crystal  space group  expt.  theory  r2SCAN electronic dielectric constant
X2-Y₂SiO₅  -  electronic permittivity = 3.11 (least principal value, infrared generalized ellipsometry)  r2SCAN  3.30
CdZn₄Te₅  #156  -  r2SCAN  7.63
SrCa(O2)2  C2  -  r2SCAN  3.14
Cu2CdGeS4  I-42m  -  r2SCAN  8.14